{"formula": "InAl3Sb4", "sg": "P-43m", "case": "at 2 GPa", "xc": "DD-PBE0", "computed band gap [eV]": 1.29}
{"formula": "MgZn3S4", "sg": "R3m", "case": "on the lattice of MgZn3Se4", "xc": "hybrid DFT (HSE06)", "computed band gap [eV]": 2.74, "experiment": "Zn0.75Mg0.25S (alloy, P63mc): band gap = 3.95 eV (film, 300 K, optical transmission)"}
{"formula": "Ag2CaSiSSe3", "sg": "Cm", "xc": "hybrid DFT (HSE06)", "computed band gap [eV]": 2.32}
{"formula": "ordered Sn0.5Si0.5O2", "sg": "Cmmm", "case": "-4.5% biaxial strain in the (001) plane", "xc": "DD-r2SCANH", "computed band gap [eV]": 6.29}